Calculated properties

1. TeO3 in Pnna, No. 52: PBEsol (remark: doubtful: two programs disagree under PBEsol) formation enthalpy -0.92 eV per atom; vs expt.: TeO3 (R-3c): formation enthalpy -348 kJ/mol (298 K)
2. Hf2ZrS4Se2 in P3m1: LDA directionally averaged hole effective mass (harmonic mean) 0.285 mₑ
3. lithium tantalum osmium germanide LiTaOsGe in F-43m, No. 216: PBEsol (remark: without LO-TO splitting) highest optical phonon frequency at Γ 432 1/cm
4. Al3As2Sb in P3m1, No. 156: MS2 CBM effective mass 0.34 mₑ
5. In4BP5 in I-4m2: r2SCAN lowest optical-branch frequency at the BZ center (negative for an imaginary mode) 46.70 1/cm
6. intermetallic ZrPtPdZn in F-43m, No. 216: LDA mean atomic volume 15.6 Å³ per atom
7. Ti2Mo2C3N in Cmmm, No. 65: HSE12s theoretical E_gap 0.00 eV
8. rubidium cadmium fluoride Rb2CdF6 in Fm-3m, No. 225: vdW-DF-cx (remark: without LO-TO splitting) highest optical phonon frequency at Γ 430 1/cm
9. vanadium aluminum oxide VAlO3 in R-3, No. 148: PBEsol+SOC density of states within about 0.2 eV of the Fermi energy 0.577 states/eV per atom, maximum local spin moment 1.801 μB, maximum absolute local orbital moment 0.047 μB
10. intermetallic Ti3ZnAl2 in P4/mmm, No. 123: HSE06 theoretical E_gap 0.00 eV
11. GePbC3 in R-3m: r²SCAN+rVV10 density 7.892 g cm⁻³, average nearest-neighbor distance 1.801 Å, lattice constant a 3.341 Å, cell parameter along the c axis 41.24 Å, mean bond length between the Pb site and its 3 nearest neighbours 2.173 Å
12. zinc-blende BeSe in F-43m, No. 216, +1% biaxial strain in the (001) plane: PBEsol average high-frequency dielectric constant 6.108, isotropically averaged refractive index n(λ → ∞) 2.471, extraordinary minus ordinary refractive index -0.015, lowest optical-branch frequency at the BZ center (negative for an imaginary mode) 500.1 1/cm; vs expt.: unstrained BeSe (F-43m): electronic permittivity 6.1
13. CaMgBi in I4/mmm: PET-OMAD-S (machine-learned potential) formation enthalpy -0.64 eV per atom
14. calcium zinc fluoride CaZnF4 in I4_1/a, No. 88: PBEsol mean atomic volume 12.6 Å³ per atom; vs expt.: volume 13.00 Å³/atom (diffraction)
15. intermetallic Zr2AgGa in P4/mmm, No. 123: SOGGA density of states within about 0.2 eV of the Fermi energy 0.809 states/eV per atom, average Fermi velocity 3.910 10⁵ m/s, polycrystalline shear modulus in the Voigt-Reuss-Hill approximation 47.26 GPa, Hill-averaged Young's modulus 125.4 GPa, C11 150.1 GPa, C12 99.50 GPa
16. Lu6TaO12 in R-3: PBEsol compression modulus 171 GPa